Q: What does BEEF-vdW give for Sr2FeWO6 [Fm-3m] (no spin)?
A: The average volume per atom is 12 Å3/atom.
As measured, Sr2FeWO6 (P21/c) has a volume of 12.57 Å³/atom (diffraction).